Computed values

MoNdN$_{3}$ (R3c) | r2SCAN | formation energy -1.03 eV/atom
Ni$_{2}$VTa$_{3}$(113) slab (Fmm2) | r2SCAN | surface energy 2.65 J/m2
Nb$_{3}$BiLi$_{12}$O$_{16}$ (R3m), neutral O vacancy | r2SCAN | change of the net moment by a vacancy 0.00 μB
MoW$_{7}$SnMg$_{23}$O$_{48}$ (P1) | r2SCANh | largest atomic moment 0.47 μB | magnetisation 0.00 T
La$_{6}$N$_{5}$F (P3$_{1}$12) | r2SCAN | density 6.92 g/cm³ | energy above competing phases -31 meV/atom | cohesive energy 5.87 eV/atom | states at Fermi level 0.24 per eV per atom
Cu$_{2}$Mg$_{3}$(211) slab (P4$_{1}$32) | LDA | surface energy 1.12 J/m2
Ti$_{3}$C$_{2}$O$_{2}$ (R$\bar{3}$m) | r2SCAN | formation energy -1.88 eV/atom
InMgAsTe (P3m1), temperature: 300, doping: 19 | r2SCAN | complexity factor with 10¹⁹ electrons per cm³ at 300 K 0.8 | ratio of the best axis's peak power factor with electrons at 300 K to the worst axis's at that doping 2.3 | complexity factor with 10¹⁹ holes per cm³ at 300 K 0.9 | ratio of the best axis's peak power factor with holes at 300 K to the worst axis's at that doping 1.0
SnGaZnAs$_{3}$ (Imm2), Ge on the Ga site | derived from HSE06, and from a hydrogen-like model (on r2SCAN+rVV10's band mass), and from the study of a defect (r2SCAN+rVV10, against HSE06's band edges) | formation energy of ionised Ge at the conduction-band bottom 0.47 eV
K4ZnAs2 (R-3m) | HSE06 | computed band gap 1.43 eV
Ta$_{4}$SiC$_{3}$(10$\bar{1}$0) slab (P6$_{3}$/mmc) | r2SCAN | surface energy 2.14 J/m2
Y18MnMo5O36 (P1) | r2SCAN+U (remark: the magnetic order is undecided) | largest atomic moment 4.24 μB | magnetisation 0.04 T | lead of parallel spins over the best other order -5 meV per magnetic atom
CaSnN2 (Pna2_1) | HSE06 | computed band gap 2.48 eV [observed: CaSnN2 (R-3m): band gap 2.3 eV (UV-vis diffuse reflectance)]
BeMgYPN$_{4}$ (I$\bar{4}$) | an estimate of Ce³⁺'s light (PBEsol ΔSCF and a learned potential's force constants, scaled to measurement) | estimated energy of Ce³⁺'s 5d-4f emission 2.45 eV
InCa$_{4}$TlLi$_{2}$O$_{8}$ (P4mm) | r2SCAN+rVV10 | volume 12.7 Å³/atom
Nb$_{2}$Zr$_{2}$NaGe$_{2}$O (P4/nmm) | r2SCAN | density 6.40 g/cm³ | cohesive energy 5.61 eV/atom | states at Fermi level 0.359 per eV per atom
SnGe$_{2}$Si (I$\bar{4}$2d), neutral Si vacancy, Si-rich growth conditions | r2SCAN | formation energy 2.74 eV
Ti$_{3}$CN$_{2}$(001) slab (I4/mmm), slab: large | r2SCAN | adsorption energy of H by r2SCAN 0.55 eV
LaLiSi (P4/nmm) | optB86b-vdW | formation energy -0.55 eV/atom
PdSrO$_{3}$ (Pnma) | r2SCAN+rVV10 | bulk modulus 132 GPa
Mg$_{4}$CaBaN$_{4}$(0001) slab (P$\bar{3}$m1) | r2SCAN | surface energy 0.65 J/m2
MgAs$_{2}$O$_{6}$ (Pbcn) | HSE06 | volume 12.8 Å³/atom
IrY$_{2}$(110) slab (Fm$\bar{3}$m) | r2SCAN | work function 2.80 eV
WIr$_{3}$Pb$_{4}$O$_{14}$ (R$\bar{3}$m) | r2SCAN | largest atomic moment 0.18 μB | magnetisation 0.06 T | size of the spin polarisation at Fermi level 8 % | lead of parallel spins over the best other order 5 meV per magnetic atom
FeCu$_{2}$I$_{4}$ (I$\bar{4}$) | HSE06 | computed band gap 2.44 eV
WSnNaCs$_{4}$O$_{3}$F$_{9}$(101) slab (Pm) | r2SCAN | surface energy 0.22 J/m2
NiZr$_{3}$(010) slab (Pnma), non-spin-polarized | r2SCAN | work function 2.99 eV
Pa$_{2}$BaO$_{6}$ (Pnma) | r2SCAN | static dielectric constant 16.4
Ta5C3N3 (C2/m), (13-3) surface | r2SCAN | work function 3.53 eV
Mg11Mo12O48 (P-1) | r2SCAN+U | formation energy -2.28 eV/atom
HfTi2Ni2 (C2/m) | r2SCAN | shear modulus 28 GPa | Young's modulus 80 GPa
WTi$_{4}$N$_{5}$(001) slab (I4/m), sites: 2 | RPA, on RPBE's structures | adsorption energy of CO in the RPA -1.26 eV